| Crystal | Space group | Functional | Mean atomic volume [Å³/atom] | measured |
|---|---|---|---|---|
| YCr(BO3)2 | R-3 | r2SCAN+U | 10 | - |
| buetschliite (K$_2$Ca(CO$_3$)$_2$) | - | r2SCAN meta-GGA | 14 | volume 13.76 Å³/atom (diffraction) |
| Pr$_3$RuO$_7$ | Amm2 | r2SCAN meta-GGA | 14 | Pr3RuO7 (Cmcm): volume 13.87 Å³/atom (diffraction) |
| Rh2O3(II)-type Fe2O3 | Pbcn | r2SCAN+U | 10 | Fe2O3 (R-3c): volume 10.09 Å³/atom (diffraction) |
| tantalum triselenide (TaSe$_3$) | P2$_1$/m | r2SCAN+rVV10 | 22 | - |
| beta-BaZr(PO$_4$)$_2$ | - | r2SCAN meta-GGA | 15 | - |
| Sc4InS2 | Cmcm | r2SCAN meta-GGA | 21 | - |
| Hg$_2$SnSiP$_4$ | I$\bar{4}$ | r2SCAN meta-GGA | 23 | - |
| Ca$_2$PtRhO$_6$ | C2/m | r2SCAN meta-GGA | 11 | - |
| O₄Pd₂Pr | I4₁/a, No. 88 | r2SCAN meta-GGA | 13 | - |
| RbErO$_2$ | R$\bar{3}$m | r2SCAN meta-GGA | 17 | volume 16.66 Å³/atom (diffraction) |
| MgCoP$_4$O$_{12}$ | C2/c | r2SCAN+U | 12 | - |
| K$_2$MnV$_2$O$_7$ | P$\bar{4}$2$_1$m | r2SCAN+U | 17 | - |
| NiAs-type BeTe | P63/mmc | r2SCAN meta-GGA | 19 | - |
| β-cadmium uranate | - | r2SCAN meta-GGA | 14 | volume 14.09 Å³/atom (diffraction) |
| FeZrCl$_6$ | C2/c | r2SCAN+U+rVV10 | 25 | FeZrCl6 (P-31c): volume 25.20 Å³/atom (diffraction) |
| Fe2C | Pnnm | r2SCAN meta-GGA | 9 | - |
| johannsenite (CaMnSi$_2$O$_6$) | - | r2SCAN+U | 12 | volume 11.65 Å³/atom (diffraction) |
| CdZnTe2 | Cm | r2SCAN+rVV10 | 31 | - |
| hexavanadium tridecaoxide (V$_6$O$_{13}$) | Cm | r2SCAN+U | 11 | V6O13 (Pc): volume 11.52 Å³/atom (95 K, diffraction) |
| Nb$_2$V$_2$C$_3$ | C2/m | r2SCAN meta-GGA | 11 | - |
| Li$_2$PtH$_2$ | Immm | r2SCAN meta-GGA | 10 | - |
| r-boron monosulfide | - | r2SCAN+rVV10 | 14 | - |
| La2MgO4 | Cmce | r2SCAN meta-GGA | 14 | - |